DFT results

CaGa2Se4 [Cccm, #66] was studied in r2SCAN, where its E_form equals -1.17 eV atom⁻¹.
Within r2SCAN, V8Pt [I4/mmm] is found to have a lowest zone-center optical phonon frequency (negative if imaginary) of 128.2 cm-1.
ordered AlAs0.2Sb0.8 [I-4, #82] was studied in PBEsol (remark: doubtful), where its conduction-band effective mass equals 0.35 m₀.
CuVO3 [Cmcm, #63] was studied in PBEsol, where its E_form equals -1.71 eV atom⁻¹.
Sr2AlO3H [I4mm, #107] (at 6 GPa) was studied in r2SCAN, where its unit cell dimension a equals 3.704 Å, its unit cell dimension c equals 12.52 Å, its density equals 4.856 g/cm3, its average distance from each atom to its closest neighbor equals 2.092 Å, its minimum distance from H to its nearest neighbors equals 2.262 Å and its largest H–ligand distance in the first coordination shell equals 2.734 Å.
Within BLYP, Ge4SSe2Te [P4/mmm, #123] is found to have a volume per atom of 26.0 Å³ per atom.
Ba2SnS4 [Ama2] was studied in PBEsol, where its transverse sound velocity v_t of the polycrystalline aggregate equals 1.887 km/s and its Debye temperature from elastic wave velocities equals 203.5 K.
Within SevenNet-0 (machine-learned potential), Ca2MgPd2 [Immm] (remark: without LO-TO splitting) is found to have a highest Γ-point phonon frequency of 263 cm-1.
Ga2SeTe2 [R-3m, #166] was studied in r2SCAN+rVV10 (remark: doubtful: it relaxed to a cell whose proportions differ from the given one's by over 8%), where its bulk modulus equals 34 GPa. Experiment gives Ga2SeTe2 (defect zincblende, semi-periodic 2D vacancy structures, F-43m) a bulk modulus of 40.5 GPa (powder, 300 K, high-pressure X-ray diffraction in diamond anvil cell).
Within PBEsol, PbSi4GeC4 [Cm, #8] is found to have a Debye temperature from elastic wave velocities of 544.7 K.
L12 VPt3 (-1.5% uniaxial strain along [001]) was studied in HSE06, where its volume per atom equals 14.8 Å³ per atom. Experiment gives unstrained VPt3 (Pm-3m) a volume of 14.59 Å³/atom (diffraction).
MgZn2O3 [P3m1, #156] (+4.5% biaxial strain in the (0001) plane) was studied in r2SCAN, where its unit cell dimension a equals 3.373 Å, its unit cell dimension c equals 7.611 Å, its density equals 4.497 g/cm3, its average distance from each atom to its closest neighbor equals 1.987 Å, its minimum distance from O to its nearest neighbors equals 1.983 Å and its largest O–ligand distance in the first coordination shell equals 2.029 Å.
In2Al2PSb3 [P3m1, #156] was studied in r2SCAN, where its volume per atom equals 29.8 Å³ per atom.
Within PET-OMat-S (machine-learned potential), Ta3Cr [P4/mmm, #123] is found to have a lowest zone-center optical phonon frequency (negative if imaginary) of 91.48 cm-1.
VMo2S4 [C2/m, #12] was studied in r2SCAN (remark: not the ground state), where its unit cell dimension a equals 12.93 Å, its b equals 3.261 Å, its unit cell dimension c equals 5.984 Å, its density equals 5.345 g/cm3, its average distance from each atom to its closest neighbor equals 2.407 Å and its cell angle beta (conventional cell) equals 114.0 degrees.
SrYSi [P4/nmm] (on the lattice of SrYGa) was studied in HSE06, where its electronic density of states near the Fermi level (within about 0.2 eV) equals 0.658 states/eV per atom.